Simulation summary

## (010)-oriented As4 Ga3 In1 surface (space group #8), 8.2 Å thick
DFT-PBE results
computed smallest direct gap: 1.506 eV
lab value: In0.25Ga0.75As (alloy, F-43m): band gap 1.18 eV (film, strained on GaAs, optical measurement)

## HgZnSeTe (space group P3m1), (11-20) surface, 4.3 Å film
LAK results
ionization energy: 5.8 eV

## (001)-oriented Fe1 S4 Ti2 surface (space group #12), 5.1 Å thick
DFT-r2SCAN results
work function φ: 5.2 eV

## HgTe (space group P3221), (10-10) surface, 17.8 Å film
DFT-PBE results
computed smallest direct gap: 0.800 eV
lab value: bulk HgTe (F-43m): band gap 0.0 eV (300 K)

## (10-10)-oriented 6H-zinc sulfide surface, 4.4 Å thick
DFT-PBE results
surface energy γ: 0.7 J/m2

## Hf1 O8 Ti1 V2 (space group #3)
DFT-PBE results
computed VBM–CBM gap: 0.0 eV

## (100)-oriented Si2 Sn1 surface (space group #119), 6.2 Å layer with hydrogen surface passivation
SCAN results
remark: doubtful: it includes the strain energy of another functional's geometry
surface energy referenced to the bulk and molecular H2: 0.200 J/m2

## Ti2Cl3Br3, Sn substituting for Ti in a sheet, 1 in 8
RPBE results
total magnetization of the cell: 5.998 μ_B
largest local spin magnetic moment μ_spin: 0.780 μ_B

## Mo3 N4 Ta1 (space group #187), point defect C_N (next to 3 Mo and 3 Ta), 25% C doping
revPBE results
density of states within about 0.4 eV of the Fermi energy: 0.369 states/eV per atom

## Mg4 O8 Si1 Sn1 (space group #216), point defect V_O^{0} (next to 1 Si), 28 atoms per supercell, pure elements as reference
SevenNet-0 (machine-learned potential) results
defect formation enthalpy ΔHf: 6.4 eV

## AlGa2N3 (space group Fmm2), sheet, 1 layer
r²SCAN+rVV10 results
ionization energy: 5.6 eV

## Nb2CN (space group P-3m1), neutral Nb vacancy, 36-atom cell, from the pure elements
DFT-PBEsol results
defect formation enthalpy ΔHf: 4.1 eV

## WS2 (tungsten disulfide) (space group #194), freestanding sheet, 5L
HSE06@PBE results
electron affinity (EA): 3.8 eV
lab value: WS2 (R3m): electron affinity 3.62 eV (film, 1 layer, inverse photoemission with UPS)

## Hg1 S4 Zn3 (space group #115), point defect S_Hg^{0}, +1.2% biaxial strain in the (001) plane of the ordered structure, 32-atom supercell, referenced to the pure elements
DFT-PBEsol results
defect formation enthalpy ΔHf: 2.2 eV

## Pt2Cd3Ga (space group Pn-3m)
PET-OMAD-S (machine-learned potential) results
E_f: -0.2 eV atom⁻¹

## Bi1 Li2 Nb1 O6 (space group #146), point defect Hf_Nb, 1 of 4 replaced
LDA+U results
total magnetization of the cell: 0.963 μ_B
largest local spin magnetic moment μ_spin: 0.093 μ_B

## wurtzite magnesium telluride, point defect In_Mg, 1 of 18 replaced
DFT (LDA) results
remark: doubtful: it includes the strain energy of another functional's geometry
substitution energy: 2.0 eV

## (0001)-oriented tellurium-I surface, 11.9 Å thick
DFT-PBE results
work function φ: 5.4 eV
lab value: Te (P3121): work function 4.7 eV (contact potential)

## C1 Ge1 Si2 (space group #115)
DFT-PBEsol results
cell length a: 3.474 Å
c: 9.912 Å
D_calc: 3.908 g/cc
average nearest-neighbor distance: 2.101 Å
closest atom–atom distance: 1.979 Å

## (101)-oriented Au1 Pt1 surface (space group #123), 3.7 Å thick
PET-OMat-S (machine-learned potential) results
surface energy γ: 1.2 J/m2

## quartz (silica) (space group #154), (0001) face, 7.3 Å thick
HSE06@PBE results
computed VBM–CBM gap: 5.5 eV
lab value: bulk SiO2 (α-quartz, P3121): band gap 8.9 eV

## AlN (aluminum nitride), (10-10) face, 10.8 Å thick
DFT-PBE results
ionization energy: 5.6 eV
lab value: AlN (P63mc): ionisation energy 9.5 eV (air-exposed epitaxial film, unchanged after sputter and anneal, synchrotron ARUPS)

## MoWSe4 (space group P-6m2), neutral H interstitial, 24-atom cell, from the pure elements
PET-OMat-S+D3(BJ) (machine-learned potential) results
defect formation enthalpy ΔHf: 0.4 eV

## Si3C (space group R3m), (11-20) surface, 6.6 Å film
DFT-r2SCAN results
work function φ: 4.8 eV